Computed values

Compound  Symmetry  System  Method  Remark  Result  experimental value
In$_{4}$Ba$_{5}$S$_{7}$Te$_{4}$  Imm2, #44  Tl incorporated on the In sublattice (next to 2 S), 1 in 8  DFT (PBEsol)  -  calculated widest gap near the Fermi level 0.973 eV; calculated gap between filled and empty levels 0.973 eV  undoped In4Ba5S7Te4 (Imm2): band gap = 2.13 eV (optical absorption edge)
Chevrel phase Mo$_{6}$CaS$_{8}$  -  Te incorporated on the S sublattice (next to 1 Ca and 3 Mo), 1 in 16  hybrid DFT (HSE06)  doubtful: the average over energy may be far from the value at the Fermi level itself, and can even change the other way  density of states within about 0.4 eV of the Fermi level 0.208 states/eV per atom  -
NiSrH$_{6}$(11$\bar{2}$0) slab  R$\bar{3}$m, #166  7.0 Å film  MACE-MPA-0+D3(BJ) (machine-learned potential)  -  surface energy 0.89 J/m²  -
IrMg$_{2}$Si$_{2}$(100) slab  P4/mbm, #127  12.4 Å film  MS1  -  work function 4.13 eV  -
Rh$_{3}$Ir$_{4}$Fe(010) slab  C2/m, #12  6.7 Å film  DFT (r2SCAN)  -  surface energy 2.80 J/m²  -
ScSbO$_{4}$(001) slab  P2$_{1}$/c, #14  7.9 Å film  DFT (PBEsol)  -  electron affinity 4.76 eV  -
HfNiAs$_{2}$(001) slab  Pnma, #62  6.5 Å film  DFT (LDA)  -  work function 5.15 eV  -
BiVLu$_{2}$O$_{8}$  I$\bar{4}$, #82  -  DFT (PBEsol)  -  static dielectric constant 29.1  -
InPt$_{4}$  Imma, #74  -  PET-OMat-S (machine-learned potential)  -  volume 16.7 Å³ per atom  -
Mg4Y5Zn  P4/mmm  -  vdW-DF3-opt1  -  density of states within about 0.4 eV of the Fermi level 1.018 states/eV per atom  -
Cu8In3Sn  Cm  neutral Cu vacancy (site 1 of 4), 36-atom cell, from the pure elements  DFT (r2SCAN)  -  formation energy 0.78 eV  -
AuCs$_{3}$O(10$\bar{1}$0) slab  P6$_{3}$/mmc, #194  6.7 Å film  hybrid DFT (HSE06)  -  ionization energy 3.55 eV  -
MAX-phase GaTi$_{2}$N  -  -  PBEsol+DMFT  -  largest lasting moment of a d shell in the paramagnet 0.063 μB; largest instantaneous moment of a d shell 1.548 μB  -
BeRbI$_{3}$  C2/m, #12  -  DFT (r2SCAN)  -  formation energy -1.25 eV per atom  -
NbPd14Ag  P4/mmm  Fe substituting for Pd (site 1 of 5), 1 in 28  DFT (LDA)  doubtful: it includes the strain energy of another functional's geometry  substitution energy -0.07 eV  -
Ti$_{4}$As$_{3}$  I$\bar{4}$3d, #220  Ga incorporated on the As sublattice, 1 in 12  PET-OMAD-S (machine-learned potential)  -  substitution energy 0.94 eV  -
double perovskite MnCoLa$_{2}$O$_{6}$(010) slab  P2$_{1}$/c, #14  5.4 Å film  DFT (r2SCAN)  -  surface energy 1.25 J/m²  -
GaFeRuHf(110) slab  F$\bar{4}$3m, #216  8.6 Å film  DFT (PBEsol)  -  work function 4.48 eV  -
Mn$_{2}$TaB$_{4}$(010) slab  Immm, #71  6.2 Å film  DFT (PBEsol)  -  mean distance to the nearest neighbour 1.943 Å; distance between the film's outermost nuclei 4.647 Å; shortest distance between two atoms 1.751 Å  -
CaPS$_{3}$  -  C incorporated on the P sublattice in a sheet, 1 in 6  DFT (PBEsol)  doubtful: the cell's symmetry or starting geometry may have kept it from a lower structure  largest spin moment on one atom 0.155 μB  -
VFeSb  P63/mmc  (11-20) surface, 8.7 Å film  DFT (r2SCAN)  doubtful  mean distance to the nearest neighbour 2.598 Å; distance between the film's outermost nuclei 7.578 Å; shortest distance between two atoms 2.518 Å  -
PtRh$_{2}$LaB  P2/m, #10  Hf incorporated on the La sublattice, 1 in 6  DFT (r2SCAN)  -  density of states within about 0.4 eV of the Fermi level 0.297 states/eV per atom  -
Sn$_{6}$CuAu$_{3}$Pd$_{2}$  P$\bar{3}$m1, #164  -  PET-OMat-S (machine-learned potential)  -  formation energy -0.28 eV per atom  -
KAuCl4  P21/c  (001) surface, 6.0 Å film  HSE03  -  electron affinity 4.86 eV  -